First-principles data

## orthorhombic CoNi<sub>2</sub>Cu (Pmm2, no. 25), (110) slab, thickness t = 8.0 Å
SevenNet-0 (machine-learned potential) results
surface energy: 1.61 J/m2

## zinc blende gallium monophosphide (F-43m, no. 216), (110) slab, thickness t = 5.8 Å
DFT (PBEsol) results
ionization energy: 5.39 eV
experiment: ionisation energy 6.01 eV ((110) face)